Simulation summary

Calculations on Bi substituting for Se in Sn2S3Se [Pmc21] (1 in 4) with PBE+D3(BJ) yield a lattice constant a of 3.695 Å, a lattice constant b of 6.426 Å, a lattice constant c of 12.00 Å, a mean distance from the doped site to its 3 nearest neighbours of 3.073 Å and a change in volume per atom of 1.261 %. With PBE+D3(BJ), we obtain for MnBi2Se2Te2 [R3m] a lattice constant a of 4.162 Å, a lattice constant c of 38.97 Å, a density of 7.549 g/cm³, a mean distance to the nearest neighbour of 2.867 Å and a mean spacing of the layers of 12.99 Å. Calculations on a Pt-for-Ru substitution in RuNiGe2 [Pmn21] (1 in 8) with DFT (r2SCAN) yield a lattice constant a of 3.257 Å, a lattice constant b of 5.547 Å, a lattice constant c of 6.315 Å, a mean distance from the doped site to its 6 nearest neighbours of 2.520 Å and a change in volume per atom of 1.147 %. Calculations on RuAl (ruthenium aluminide) [R-3m] with DFT (PBEsol) yield a lattice constant a of 4.210 Å, a lattice constant c of 5.152 Å, a density of 8.065 g/cm³, a mean distance to the nearest neighbour of 2.576 Å and a mean distance from Al to its 8 nearest neighbours of 2.578 Å. In the lab, RuAl (B2, Pm-3m) shows a density of 7.95 g/cm³. With DFT (PBEsol), we obtain for Ga6P5As [P3m1] a lattice constant a of 3.869 Å and a lattice constant c of 18.96 Å. With DFT (r2SCAN), we obtain for ScCd3 [P63/mmc] a lattice constant a of 6.350 Å, a lattice constant c of 4.844 Å, a density of 7.503 g/cm³, a mean distance to the nearest neighbour of 3.036 Å and a shortest distance between two atoms of 3.034 Å. Experimentally, it has a = 6.33, c = 4.853 Å (diffraction). With DFT (PBE), we obtain for a Zn-for-Al substitution in AlAs (aluminum arsenide) (3.7% Zn) a lattice constant a of 5.736 Å, a mean distance from the doped site to its 4 nearest neighbours of 2.477 Å and a change in volume per atom of -0.025 %. Calculations on Nb4TiN5 [I4/mmm] with DFT (PBE) yield a lattice constant a of 3.095 Å, a lattice constant c of 22.11 Å, a density of 7.677 g/cm³, a mean distance to the nearest neighbour of 2.157 Å and a shortest distance between two atoms of 2.064 Å. Calculations on Co on a lattice site in Mn (manganese) [Fm-3m] (1 in 27) with DFT (PBEsol) (remark: doubtful) yield a lattice constant a of 3.457 Å, a mean distance from the doped site to its 12 nearest neighbours of 2.439 Å and a change in volume per atom of -0.236 %. Calculations on VWMo2Si8 [I-4m2] with DFT (PBE) yield a lattice constant a of 4.524 Å and a lattice constant c of 15.73 Å. Calculations on an As-for-Ge substitution in SnGe [I-4m2] (under +1.5% of biaxial strain in the (001) plane, 25% As) with DFT (PBEsol) yield a lattice constant a of 4.385 Å, a lattice constant c of 6.129 Å, a mean distance from the doped site to its 4 nearest neighbours of 2.714 Å and a change in volume per atom of 1.630 %. Calculations on Pt4S2Se5Te [Cm] with PBE+D3(BJ) yield a lattice constant a of 11.85 Å, a lattice constant b of 3.750 Å, a lattice constant c of 11.81 Å and a β of the conventional cell of 113.3 °. Calculations on Heusler VFe2Al with DFT (PBEsol) yield a lattice constant a of 5.638 Å. In experiments on it, a = 5.762 Å (L2_1). Calculations on MoSi2-type Hf2Cu [I4/mmm] with DFT (PBE) yield a lattice constant a of 3.177 Å, a lattice constant c of 11.18 Å, a density of 12.38 g/cm³, a mean distance to the nearest neighbour of 2.848 Å and a shortest distance between two atoms of 2.848 Å. Experiment gives it a = 3.164, c = 11.153 Å (C11b). Calculations on SnSi2 [C2/m] with DFT (PBE) yield a lattice constant a of 13.63 Å, a lattice constant b of 4.134 Å and a lattice constant c of 5.878 Å. With DFT (PBE), we obtain for a Ni-for-Cu substitution (site 2 of 2) in Cu2S3O12 [R-3] (1 in 4) a lattice constant a of 8.170 Å, a lattice constant c of 22.58 Å, a mean distance from the doped site to its 6 nearest neighbours of 1.941 Å and a change in volume per atom of -3.191 %. With DFT (PBEsol), we obtain for Al3InN4 [P-43m] a lattice constant a of 4.529 Å. With DFT (PBEsol), we obtain for TiNbO4 [F222] a lattice constant a of 5.518 Å, a lattice constant b of 5.519 Å, a lattice constant c of 9.559 Å, a density of 4.673 g/cm³, a mean distance to the nearest neighbour of 1.987 Å and a mean distance from Ti to its 6 nearest neighbours of 1.994 Å. With rev-vdW-DF2, we obtain for Br substituting for Te (site 3 of 3) in Mo4S4SeTe3 [P3m1] (1 in 9) a lattice constant a of 3.308 Å, a lattice constant c of 26.12 Å, a mean distance from the doped site to its 3 nearest neighbours of 2.638 Å and a change in volume per atom of -0.705 %. Calculations on NbP (niobium phosphide) [P-6m2] with DFT (PBEsol) yield a lattice constant a of 3.291 Å and a lattice constant c of 3.321 Å. With DFT (PBEsol), we obtain for PtF4 (platinum tetrafluoride) [Fdd2] a lattice constant a of 9.297 Å, a lattice constant b of 9.485 Å, a lattice constant c of 5.828 Å, a density of 7.007 g/cm³, a mean distance to the nearest neighbour of 1.909 Å and a shortest distance between two atoms of 1.869 Å. As measured, it has a = 9.284, b = 9.59, c = 5.712 Å (293 K, diffraction, on the paper's own axes) and a density of 7.08 g/cm³. Calculations on a Fe-for-Ru substitution (site 1 of 3) in Ru3IrO8 [Pmmm] (1 in 6) with DFT (PBE) yield a lattice constant a of 3.114 Å, a lattice constant b of 6.380 Å, a lattice constant c of 6.362 Å, a mean distance from the doped site to its 6 nearest neighbours of 1.938 Å and a change in volume per atom of -1.789 %. With PBE+D3(BJ), we obtain for Pt2PBr [R3m] a lattice constant a of 3.789 Å, a lattice constant c of 19.05 Å, a density of 10.54 g/cm³, a mean distance to the nearest neighbour of 2.457 Å and a mean spacing of the layers of 6.350 Å. Calculations on In5P3As2 [Cm] with DFT (r2SCAN) yield a lattice constant a of 7.329 Å, a lattice constant b of 21.16 Å and a lattice constant c of 4.230 Å.